PBEsol run on Na2LiAlH6 (space group Fm-3m) finished: magnetic moment = 0.00 Bohr magnetons per atom
HSE06 run on B2O3 (space group Fmm2) finished: calculated band-gap energy = 7.20 eV; vs measured: B2O3 (amorphous): optical gap = 7.2 eV
the Bethe-Salpeter equation (on r2SCAN's bands) run on La(CN2)Cl (space group P21/m), gap: HSE06 finished: lowest singlet exciton binding energy from the Bethe–Salpeter equation = 0.945 eV, energy of the first bright exciton relative to the lowest singlet exciton = 0.000 meV, offset above S_1 of the lowest singlet exciton that is not optically dark = 0.000 meV, total oscillator strength f_tot of the first bright exciton = 0.78 per nm³, lowest bright exciton oscillator strength for optimally polarised light = 2.3 per nm³, E(S_1) − E(T_1) = 142.7 meV
PBEsol+DMFT at 600 K, paramagnetic run on Lu2Cr2O7 (space group I41/a), double counting: following, kelvin: 600 finished: paramagnetic DMFT band gap = 0.0 eV, maximum single-axis long-lived local moment of the paramagnetic phase from DMFT = 2.0 μ_B, maximum instantaneous local moment along a single axis (DMFT) = 2.34 μ_B
r2SCAN run on NiAlSi (space group I4/mmm), non-spin-polarized finished: enthalpy of formation = -0.42 eV atom⁻¹
r2SCAN+U run on LiCoAsO4 (space group Pnma) finished: enthalpy of formation = -1.71 eV atom⁻¹
r2SCAN run on Ba4Fe4O9F2 (space group P2) finished: highest magnetic moment on any atom = 3.62 μ_B, magnetization = 0.00 T, energetic preference for ferromagnetism over the lowest-lying alternative ordering = -370.7 meV per magnetic atom
r2SCAN+U run on CuMn2F6 (space group Cmc21) finished: atomic volume = 11.5 A^3/atom
r2SCAN+rVV10 run on KHgBi (space group Pnma) finished: atomic volume = 31.9 A^3/atom
HSE06 run on Pd4As2Se7 (space group P1) finished: calculated direct band gap = 1.67 eV
r2SCAN run on NaCo2Se2 (space group P-3m1) finished: density = 5.11 g/cm3, energy relative to competing phases = 83 meV per atom, cohesive energy E_c = 3.61 eV atom⁻¹, total density of states (TDOS) at E_F = 0.19 per eV per atom
r2SCAN+U run on ZrVO4 (space group Cmmm) finished: enthalpy of formation = -3.05 eV atom⁻¹
r2SCAN run on MnCoIrSi (space group P21/m) finished: density = 11.21 g/cm3, energy relative to competing phases = 39 meV per atom, cohesive energy E_c = 5.46 eV atom⁻¹, total density of states (TDOS) at E_F = 0.26 per eV per atom
r2SCAN run on GdRe4GeSi (space group Amm2) finished: bulk modulus = 165 GPa
r2SCAN run on Sr2Bi2O3Se2 (space group C2) finished: enthalpy of formation = -1.80 eV atom⁻¹
r2SCAN run on Fe4Co5Ga (space group P63/mmc) finished: density = 8.30 g/cm3, energy relative to competing phases = 88 meV per atom, cohesive energy E_c = 4.66 eV atom⁻¹, total density of states (TDOS) at E_F = 0.14 per eV per atom
r2SCAN run on TlMn3AlO8 (space group R-3m) finished: density = 4.62 g/cm3, energy relative to competing phases = 11 meV per atom, cohesive energy E_c = 5.05 eV atom⁻¹
HSEsol run on CdCN2 (space group R-3m) finished: calculated band-gap energy = 3.60 eV
r2SCAN+U run on tetragonal CuFe2O4 finished: enthalpy of formation = -1.35 eV atom⁻¹; vs measured: CuFe2O4 (α): formation enthalpy = -967.97 kJ/mol (298 K)
r2SCAN run on K3NiO2(O2)2 (space group C2/c) finished: highest magnetic moment on any atom = 0.67 μ_B, magnetization = 0.19 T, energetic preference for ferromagnetism over the lowest-lying alternative ordering = 3 meV per magnetic atom
r2SCAN+U run on Co3O4 (space group I222) finished: enthalpy of formation = -1.02 eV atom⁻¹; vs measured: Co3O4 (Fd-3m): formation enthalpy = -892 kJ/mol (298 K, thermochemical tables)
r2SCAN run on Li2MnOSe (space group Imma) finished: enthalpy of formation = -1.62 eV atom⁻¹
r2SCAN+rVV10 run on PoTeSe (space group R3m) finished: magnetic moment = 0.00 Bohr magnetons per atom
r2SCAN+rVV10 run on LuBiSe3 (space group C2/m) finished: enthalpy of formation = -1.24 eV atom⁻¹